DFT results

GW (G0W0@PBE) run on trigonal GaAl2PAs2 in P3m1, under biaxial strain of +1% in the (0001) plane finished: theoretical electronic band gap = 1.84 eV
revPBE+D3(BJ) run on hexagonal H4NF in P6_3mc finished: c33 = 38.99 GPa, c44 = 4.08 GPa, Hill-averaged Poisson ratio = 0.429, polycrystalline longitudinal sound velocity = 6.262 km s⁻¹, polycrystalline transverse sound velocity = 2.210 km s⁻¹, θ_D from elastic constants = 344.6 K
r2SCAN+D3(BJ) run on W3MoS4Te4 in Pm, +1% uniaxial strain along [010] finished: cell length a = 5.898 Å, b lattice parameter = 3.372 Å, length of lattice vector c = 13.48 Å, mass density = 7.969 g/cc, mean nearest-neighbour (NN) spacing = 2.548 Å, minimum first-shell distance around Te = 2.699 Å
AM05 run on orthorhombic GaAlNP in Pmm2 finished: V/N = 15.1 Å3/atom
DFT (LDA) run on trigonal TaNb3N4 in P3m1, P = 9 GPa finished: relative volume change = -2.449 %
DFT (r2SCAN) run on orthorhombic RuNiGe2 in Pmn2_1, under biaxial strain of -3% in the (010) plane finished: cell length a = 3.070 Å, b lattice parameter = 5.770 Å, length of lattice vector c = 6.181 Å, mass density = 9.251 g/cc, mean nearest-neighbour (NN) spacing = 2.386 Å, minimum first-shell distance around Ni = 2.390 Å
DFT-PBEsol run on orthorhombic V2PbGe in Pmmm finished: V/N = 16.6 Å3/atom
DFT (LDA) run on trigonal Cr2WMoN4 in P3m1, P3m1 configuration, 14% heteroatomic pairs finished: theoretical electronic band gap = 0.00 eV
GFN1-xTB (tight binding) run on rhombohedral SiGe in R-3m, uniaxial [11-20] strain of +1% (remark: without LO-TO splitting) finished: maximum zone-center phonon frequency (no LO-TO splitting) = 432 1/cm; vs measured: Si0.5Ge0.5 (diamond-type random alloy, Fd-3m): highest zone-centre phonon 490 cm⁻¹ (film, 300 K, Raman scattering)
LAK run on hexagonal PdFe in P-6m2 finished: net magnetic moment μ = 1.66 Bohr magnetons per atom; vs measured: Fe0.5Pd0.5 (alloy, Fm-3m): saturation moment per atom 1.586 μB
DFT-PBE run on cubic CuFe4AlSe8 in F-43m, fixed CuCo4AlSe8 cell finished: theoretical electronic band gap = 0.00 eV
DFT-PBEsol run on monoclinic In4Al2N3P3 in Cm finished: theoretical electronic band gap = 0.00 eV
DFT-PBE run on hexagonal ReFeAs in P-62m finished: electronic DOS in a window of about ±0.2 eV centered on the Fermi energy = 0.700 states/eV per atom, spin polarization P close to the Fermi level = 24.14 %, maximum local spin moment = 0.330 μB
DFT (LDA) run on rhombohedral GaAlN2 in R3m finished: theoretical minimum direct band gap = 2.890 eV
DFT-PBE run on trigonal NiAs2O6 in P-31m, (0001) plane strained biaxially by +2%, remaining dimensions unchanged finished: mean nearest-neighbour (NN) spacing = 1.917 Å, minimum first-shell distance around O = 1.886 Å, longest O bond length in the first coordination shell = 1.886 Å
SevenNet-0 (machine-learned potential) run on LaZrNO2 in Pmma finished: ΔH_f = -2.62 eV/atom
rev-vdW-DF2 run on SiSH2 in P4/mmm finished: ΔH_f = 0.15 eV/atom
DFT-PBE run on tetragonal SrCaTi2O6 in P4/mmm finished: V/N = 12.0 Å3/atom
DFT-PBE run on trigonal LiCaGaAs2 in P3m1 finished: theoretical electronic band gap = 0.00 eV
HSEsol run on monoclinic In2TeS in P2_1/m (remark: doubtful: it includes the strain energy of another functional's geometry) finished: E − E(Fmmm ordering) = -14.41 meV atom⁻¹
DFT-PBEsol run on rhombohedral Co3GeSnS2 in R-3m, under biaxial strain of -0.5% in the (0001) plane finished: net magnetic moment μ = 0.05 Bohr magnetons per atom
PBE+U run on triclinic Mn2FeVO6 in P-1 finished: cell length a = 5.207 Å, b lattice parameter = 5.374 Å, length of lattice vector c = 7.477 Å
HSE06@PBE run on trigonal Ga4TeSe2S in P3m1, P3m1 configuration, 0% heteroatomic pairs finished: theoretical electronic band gap = 1.12 eV
LDA (VWN) run on orthorhombic In2ClI in Amm2, (001) plane strained biaxially by +3.6%, remaining dimensions unchanged finished: orientationally averaged effective hole mass (harmonic average) = 0.383 m0
SevenNet-l3i5 (machine-learned potential) run on tetragonal Zn3SeTe2 in I-4m2 finished: V/N = 27.5 Å3/atom
DFT-PBEsol run on monoclinic Rb3GaO3 in C2/m finished: mean first-shell distance at the Rb site = 2.937 Å
SevenNet-l3i5 (machine-learned potential) run on orthorhombic MnFe2Pd4Co5 in Pmm2 finished: V/N = 12.9 Å3/atom
SevenNet-0 (machine-learned potential) run on rhombohedral KLiBi2O6 in R3m finished: lowest ω_opt(Γ) (< 0 if imaginary) = -171.9 1/cm
DFT (LDA) run on SnZr2WS8 in P3m1 finished: electronic DOS in a window of about ±0.4 eV centered on the Fermi energy = 0.217 states/eV per atom
DFT-PBEsol run on cubic Pt7Au in Fm-3m (remark: without LO-TO splitting) finished: maximum zone-center phonon frequency (no LO-TO splitting) = 200 1/cm
HSE06@PBE run on monoclinic SiO2 in C2/c, ε = +1.6% along [001], all other strain components zero finished: theoretical minimum direct band gap = 7.450 eV; vs measured: unstrained SiO2 (P42/mnm): optical gap 8.75 eV (single crystal, 290 K, optical absorption threshold)
RPBE run on tetragonal TaSbV2O10 in P4 finished: theoretical electronic band gap = 1.49 eV